compound  space group  system  theory  remark  result  experiment
CSi₁₁  Pmm2, no. 25  point defect V_{Si} (q = 0) (site 3 of 7), supercell size: 48 atoms, chemical potential limit: Si-rich  HSE06  doubtful: it includes the strain energy of another functional's geometry  defect formation enthalpy ΔH_f 3.44 eV  -
cubic perovskite potassium tantalate  -  point defect Al_{Ta}, sublattice concentration 1/8  HSE06  doubtful  total magnetization of the cell 0.500 Bohr magnetons; largest local spin magnetic moment μ_spin 0.082 Bohr magnetons  -
AsMgNi₂O₆  R3, no. 146  point defect V_{Ni} (q = 0) (site 2 of 2), supercell of 40 atoms  r²SCAN  -  DOS near E_F (about ±0.4 eV) 0.092 states/eV per atom; electron spin polarization in an energy window around E_F 99.10 %; total magnetization of the cell 8 Bohr magnetons; largest local spin magnetic moment μ_spin 1.552 Bohr magnetons  -
HfS₂Se₂Sn  P3̄m1, no. 164  point defect Ga_{Sn}, sublattice concentration 1/4  HSE06+D3(BJ)  -  theoretical widest DOS gap near the Fermi level E_F 0.740 eV; theoretical energy of the lowest unoccupied state relative to the highest occupied state 0.000 eV  -
Ca₂GeO₆Ti  I4/m, no. 87  -  B3PW91  doubtful: it includes the strain energy of another functional's geometry  mixing energy relative to CaTiO₃ and CaGeO₃ in the I4/mcm structure -21.55 meV per atom  -
BaGe₃Sr  Cmcm, no. 63  (001)-oriented surface, 8.4 Å thick layer  rev-vdW-DF2  -  theoretical band-gap energy 0.00 eV  -
TiAu2Zn2  Cmcm  (001) surface, 8.6 Å film  r²SCAN  -  DOS near E_F (about ±0.2 eV) 0.600 states/eV per atom  -
As₃Ga₄InSb₂  R3m, no. 160  (112̄0)-oriented surface, 4.2 Å thick layer  PET-OMAD-S (machine-learned potential)  -  surface energy σ 0.47 J m⁻²  -
lanthanum vanadite (LaVO₃)  -  thin (100)-oriented layer, ca. 8 Å thick, outermost oxygen exchanged for selenium  r²SCAN  -  net magnetic moment μ 0.40 Bohr magnetons per atom  -
La3Ir2  R-3  Y substituting for La (14-fold site), 1 in 18  r²SCAN  -  substitution energy -0.29 eV  -
AtCaHO  C2/m, no. 12  (010)-oriented surface, 6.2 Å thick layer  TM  -  electron affinity χ 2.18 eV  -
ZnBF5  C2/c  -  RS-DDH  -  theoretical widest DOS gap near the Fermi level E_F 11.56 eV; theoretical energy of the lowest unoccupied state relative to the highest occupied state 11.56 eV  -
CrISe  P2₁/m, no. 11  2D slab, 1L nanosheet  HSE12s  -  m_h* (harmonic average over directions) 0.519 mₑ; largest local spin magnetic moment μ_spin 3.264 Bohr magnetons  -
orthorhombic calcium zirconate  Pnma, no. 62  point defect Ru_{Zr}, sublattice concentration 1/8  HSE06  -  substitution energy 7.67 eV  -
Co₂NiW  I4/mmm, no. 139  (100)-oriented surface, 7.2 Å thick layer  r2SCAN+rVV10  -  E_vac − E_F 4.92 eV  -
rhombohedral antimony telluride  -  point defect Ga_{Sb}, sublattice concentration 1/14  rVV10  -  substitution energy 0.08 eV  -
InSb-IV  Cmcm  Co substituting for In (site 1 of 2), 1 in 12  vdW-DF2  doubtful: it includes the strain energy of another functional's geometry  substitution energy 1.02 eV  -
CaMnOS  Cmc21  (100) surface, 5.6 Å film  HSE06  not the ground state  net magnetic moment μ 1.25 Bohr magnetons per atom  -
GaNi₂Pt  I4̄m2, no. 119  point defect Ga_{Pt} (q = 0), supercell size: 32 atoms, reference: pure elements  r²SCAN  -  defect formation enthalpy ΔH_f 0.01 eV  -
NbO₄V  P2/c, no. 13  (001)-oriented surface, 7.5 Å thick layer  GGA-PBEsol  -  E_vac − E_F 4.43 eV  -
delafossite copper aluminum oxide  R3̄m, no. 166  point defect Se_{Al}, sublattice concentration 1/7  r²SCAN  -  unit cell dimension a 2.930 Å; lattice constant c 16.89 Å; average nearest-neighbor distance at the 6-coordinate dopant site 2.156 Å; ΔV_atom/V_atom 5.713 %  -
Ni8N  Fm-3m  (111) surface, 12.3 Å film  HISS  -  theoretical band-gap energy 0.00 eV  -
LiRhZn  Pm, no. 6  -  r²SCAN  -  theoretical band-gap energy 0.00 eV  -
Sc2SbSe  P-6m2  (11-20) surface, 7.9 Å film  LDA  -  DOS near E_F (about ±0.2 eV) 0.713 states/eV per atom  -
orthorhombic MnCoSi  Pnma  -  GGA-PBEsol  -  mean atomic volume 11.4 Å³ per atom  volume 12.34 Å³/atom (diffraction)
AsBiHg  P3m1, no. 156  (112̄0)-oriented surface, 10.2 Å thick layer  r²SCAN  -  surface energy σ 0.23 J m⁻²  -
NaRbS₂Zn  C2/c, no. 15  (100)-oriented surface, 10.1 Å thick layer  GGA-PBEsol  -  surface energy σ 0.51 J m⁻²  -
Pt3TeS2Se3  Cm  sheet, 2 layers  r2SCAN+D3(BJ)  doubtful  electron affinity χ 4.28 eV  -
Ca₂O₃S₃Ti₂  Fmm2, no. 42  -  HSE06  -  mean atomic volume 16.0 Å³ per atom  -
NaCl-type uranium antimonide  -  (001)-oriented surface, 12.2 Å thick layer  GGA-PBEsol  -  net magnetic moment μ 1.34 Bohr magnetons per atom  -
Cd₃Hg₃S₂Te₄  Pm, no. 6  point defect Cl_{Te} (site 2 of 4), sublattice concentration 1/8  vdW-DF3-opt2  -  substitution energy -0.64 eV  -
cubic barium stannate  Pm3̄m, no. 221  point defect Ti_{Ba}, sublattice concentration 1/7  HSE06  doubtful: the moment doesn't fit the electron count, so bands are partly filled on this k-mesh  theoretical widest DOS gap near the Fermi level E_F 2.240 eV; theoretical energy of the lowest unoccupied state relative to the highest occupied state 0.000 eV; total magnetization of the cell 1.749 Bohr magnetons; largest local spin magnetic moment μ_spin 1.344 Bohr magnetons  undoped BaSnO3 (perovskite, Pm-3m): band gap 3.1 eV